DFT results

trigonal Zn₂SeTe (No. 156), -0.5% biaxial strain in the (11-20) plane by PBE+D3 (remark: without LO-TO splitting) -> highest optical phonon frequency at Γ 215 cm-1
trigonal GaScN₂ (No. 156) by DFT-PBEsol (remark: without LO-TO splitting) -> highest optical phonon frequency at Γ 675 cm-1
cubic SnSiSe₄ (No. 216) by MACE-MPA-0 (machine-learned potential) (remark: without LO-TO splitting) -> highest optical phonon frequency at Γ 310 cm-1
cubic CaZrO3 (Pm-3m), at 1.5 GPa by DFT-r2SCAN (remark: without LO-TO splitting) -> highest optical phonon frequency at Γ 624 cm-1
orthorhombic GeSi₇ (No. 25), +3% shear strain between [100] and [010] by GFN1-xTB (tight binding) (remark: without LO-TO splitting) -> highest optical phonon frequency at Γ 442 cm-1
monoclinic GeSn₃S₅Se₃ (No. 6) by MACE-MPA-0+D3(BJ) (machine-learned potential) (remark: without LO-TO splitting) -> highest optical phonon frequency at Γ 319 cm-1
tetragonal Zn₃S₂Te (No. 119) by Stillinger-Weber (force field) (remark: without LO-TO splitting) -> highest optical phonon frequency at Γ 442 cm-1
fluorite zirconia, at 2 GPa by DFT-PBE (remark: without LO-TO splitting) -> highest optical phonon frequency at Γ 556 cm-1; vs experiment: ZrO2 (monoclinic, P21/c) at ambient pressure: highest zone-centre phonon 753 cm⁻¹ (powder, Raman spectroscopy)
boron nitride, nanosheet, +1% biaxial strain in its plane by non-SCC DFTB+LJ (tight binding) (remark: without LO-TO splitting) -> highest optical phonon frequency at Γ 1336 cm-1
trigonal Zr₂SSe₃ (No. 156) by GFN1-xTB (tight binding) (remark: doubtful: it relaxed to a cell whose proportions differ from the given one's by over 8%; without LO-TO splitting) -> highest optical phonon frequency at Γ 284 cm-1
monoclinic PtCoSi₂ (No. 6) by PET-OMat-S (machine-learned potential) (remark: without LO-TO splitting) -> highest optical phonon frequency at Γ 425 cm-1
TiSi (Cmmm), +3% biaxial strain in the (001) plane by PET-OMAD-S (machine-learned potential) (remark: without LO-TO splitting) -> highest optical phonon frequency at Γ 359 cm-1